| crystal | symmetry | case | experiment | theory | remark | result |
|---|---|---|---|---|---|---|
| Si7C3Ge4 | Imm2 | - | - | GFN1-xTB (tight binding) | - | density of states within about 0.4 eV of the Fermi level 0.066 states/eV per atom |
| intermetallic In3Ga | Fm-3m | - | - | DFT-LDA | - | volume 23.1 Å³/atom |
| SrAlSiH | P3m1 | on the lattice of SrAlGeH | - | DFT (PBEsol) | - | shear modulus (Hill average) 40.96 GPa; Young's modulus (Hill average) 96.66 GPa; elastic constant C11 140.9 GPa; elastic constant C12 37.74 GPa; elastic constant C13 21.77 GPa |
| AlB3N4 | Pmm2 | - | - | PBE+D3(BJ) | - | longest distance from N to its first shell of neighbours 1.583 Å |
| PbSnSTe | R3m | under an applied pressure of 1 GPa | - | DFT-LDA | - | volume 26.8 Å³/atom |
| Th2Co17 | R-3m | +1.5% uniaxial strain along [11-20] | - | DFT (PBEsol) | - | lattice constant a 8.240 Å; lattice constant c 11.93 Å; density 10.30 g/cm³; mean distance to the nearest neighbour 2.407 Å; shortest distance from Co to its first shell of neighbours 2.326 Å; longest distance from Co to its first shell of neighbours 2.942 Å |
| rhombohedral PbZrO3 | R3m | - | - | HSE06@PBE | - | calculated band gap 4.18 eV |
| SnGe3O8 | Cmmm | [010] axis strained by +2.4%, remaining dimensions unchanged | - | HSE06@PBE | - | calculated band gap 2.77 eV |
| Ba3ZnP2Te | P4/mmm | - | - | HSE06@PBE | - | calculated smallest direct gap 1.357 eV |
| PbSiAs2 | P3m1 | - | - | PBE+D3(BJ) | - | density of states within about 0.2 eV of the Fermi level 0.130 states/eV per atom |
| intermetallic Au4PbBi | F-43m | - | - | DFT (PBE) | - | formation energy -0.07 eV/atom |
| CsCl-type ruthenium aluminide | - | - | Poisson's ratio = 0.28 (polycrystal, experimental column of Table 8) | r2SCAN meta-GGA | - | elastic constant C44 136.0 GPa; Poisson's ratio (Hill average) 0.274; longitudinal speed of sound in a polycrystal 6.889 km/s; transverse speed of sound in a polycrystal 3.846 km/s; elastic Debye temperature 538.5 K |
| intermetallic NiCu4 | R-3m | - | - | DFT (PBEsol) | - | lattice constant a 2.496 Å; lattice constant c 30.72 Å; density 9.408 g/cm³; mean distance to the nearest neighbour 2.485 Å; shortest distance from Ni to its first shell of neighbours 2.478 Å; longest distance from Ni to its first shell of neighbours 2.496 Å |
| strontium indium arsenide SrIn2As2 | P63/mmc | -3.6% axial strain in the [11-20] direction | - | MACE-MPA-0 (machine-learned potential) | - | volume 28.8 Å³/atom |
| BaNCSCl | P21/m | [010] axis strained by +3%, remaining dimensions unchanged | - | DFT (PBEsol) | - | energy relative to the unstrained cell 3.232 meV/atom; uniaxial stress, positive in tension 1.520 GPa |
| intermetallic Fe3Pd | C2/m | - | - | EAM (force field) | without LO-TO splitting | highest zone-center phonon 255 cm-1 |
| V2WMoSe8 | P-6m2 | - | - | rev-vdW-DF2 | - | density 6.910 g/cm³; mean distance to the nearest neighbour 2.517 Å; lattice constant a 3.311 Å; lattice constant c 25.66 Å; mean distance from the Se site to its 3 nearest neighbours 2.517 Å |
| magnesium mercury zinc oxide Mg2HgZnO4 | Amm2 | - | - | HSE06 hybrid DFT | - | calculated smallest direct gap 1.963 eV |
| gold hafnium manganese fluoride Au2Hf2MnF14 | C2/m | - | - | r2SCAN meta-GGA | - | magnetic moment 0.26 μB/atom |
| scandium(III) telluride | R-3m | - | - | DFT-LDA | - | elastic constant C44 20.19 GPa; Poisson's ratio (Hill average) 0.239; longitudinal speed of sound in a polycrystal 3.489 km/s; transverse speed of sound in a polycrystal 2.043 km/s; elastic Debye temperature 223.7 K |
| Hg5S4Se | Imm2 | - | - | r2SCAN meta-GGA | doubtful: two programs disagree under PBEsol | formation energy -0.20 eV/atom |
| tungsten molybdenum telluride WMoTe4 | P-6m2 | - | - | vdW-DF-cx | - | formation energy -0.13 eV/atom |
| hafnium titanium oxide HfTiO2 | P321 | - | - | DFT (PBEsol) | - | lattice constant a 5.088 Å; lattice constant c 5.984 Å; density 9.591 g/cm³; mean distance to the nearest neighbour 2.077 Å |
| YAlN2 | P-6m2 | - | - | r2SCAN meta-GGA | doubtful | mean electronic relative permittivity 6.094; long-wavelength refractive index (mean over directions) 2.469 |
| AlB5N5P | P3m1 | - | - | PBE+D3(BJ) | - | density of states within about 0.4 eV of the Fermi level 0.166 states/eV per atom |
| intermetallic CoAuSn8 | C222 | - | - | DFT-LDA | - | formation energy -0.13 eV/atom |
| NiPt | R-3m | - | NiPt (P4/mmm): formation enthalpy = -19 kJ/mol, or -0.096 eV/atom (298 K, calorimetry) | DFT (PBE) | - | formation energy -0.06 eV/atom |
| cubic indium phosphide | F-43m | - | static permittivity = 12.1 (300 K) | DFT-LDA | doubtful | static dielectric constant 14.9 |
| HfSiO4 | P-421m | at 2.5 GPa | - | DFT (PBEsol) | - | electron effective mass 1.57 m_e |
| kyanite (Al2SiO5) | P-1 | +3% uniaxial strain along [001], other dimensions held | - | r2SCAN meta-GGA | - | mean distance to the nearest neighbour 1.730 Å; shortest distance from Si to its first shell of neighbours 1.629 Å; longest distance from Si to its first shell of neighbours 1.658 Å |
| CsCl-type nickel monoaluminide | - | - | C44 = 116.8 GPa (single crystal), Poisson's ratio = 0.31 (CsCl type (B2)) | MS2 | - | elastic constant C44 136.5 GPa; Poisson's ratio (Hill average) 0.301; longitudinal speed of sound in a polycrystal 6.878 km/s; transverse speed of sound in a polycrystal 3.668 km/s; elastic Debye temperature 537.5 K |
| AgTiAl2 | P-6m2 | - | - | EAM (force field) | doubtful: it relaxed to a cell whose proportions differ from the given one's by over 8% | volume 17.4 Å³/atom |